With optB88-vdW, we obtain for Br3H3Hf3S2Te (space group #8) an orientationally averaged effective hole mass (harmonic average) of 0.797 m_0 and a ΔE_mix vs. R3m HfSHBr and R3m HfTeHBr of 1.381 meV/atom. With PBEsol, we obtain for BaMoO4 (space group #63) (at the lattice parameters of SrMoO4) a calculated bandgap energy of 3.84 eV. Experimentally, unstrained BaMoO4 (scheelite, I41/a) has an optical gap of 4.47 eV (powder, ball-milled 30 min at 850 rpm, crystallite size 27 nm, UV-Vis absorption). Calculations on Cs3RbSb2F10 (space group Amm2) with evGW@r2SCAN yield a calculated bandgap energy of 8.45 eV. With LDA, we obtain for Mn2TaTi4V3 (space group #38) a DOS near EF (about ±0.2 eV) of 1.457 states/eV per atom. Calculations on Al2As8Ga3In3 (space group #160) with PET-OMAD-S (machine-learned potential) (remark: without LO-TO splitting) yield an ω_max(Γ) of 357 cm⁻¹. With MS1, we obtain for Ca3PbS4 (space group #123) (at 6 GPa) a calculated direct band gap of 1.147 eV. With r2SCAN, we obtain for Mn3Pt (space group P63/mmc) (on the lattice of Mn3Pb) a calculated bandgap energy of 0.00 eV. When unstrained Mn3Pt (cubic L1_2, Pm-3m) is measured, the band gap is 0 eV (metallic, no gap). Calculations on AlFeNiTi (space group #216) ((001)-plane biaxial strain: +1.5%) with mBEEF yield a magnetization M of 0.25 μB/atom. Calculations on GeSc2Te4 (space group #166) with LDA (remark: without LO-TO splitting) yield an ω_max(Γ) of 251 cm⁻¹. Calculations on KTlSr2Br6 (space group R3) with r2SCAN (remark: without LO-TO splitting) yield an ω_max(Γ) of 148 cm⁻¹. Calculations on Mo2Se8Zr (space group #164) with optB88-vdW (remark: without LO-TO splitting) yield an ω_max(Γ) of 360 cm⁻¹. Calculations on Y2In2GaN5 (space group R-3m) (-0.75% biaxial strain in the (10-10) plane) with LDA yield a calculated direct band gap of 1.472 eV. With r2SCAN+SOC, we obtain for GaPd7 (space group #225) a volume per atom of 14.8 Å³/atom. Calculations on Ti2N2S (space group I4/mmm) with LC-ωPBE yield a volume per atom of 16.1 Å³/atom. With HSE06, we obtain for AlGaGe2Pt2 (space group #115) (remark: doubtful) a DOS near EF (about ±0.4 eV) of 0.310 states/eV per atom. With LDA, we obtain for Ba3As2P4N8O6 (space group P-1) (+1.2% uniaxial strain along [001]) a calculated direct band gap of 3.627 eV.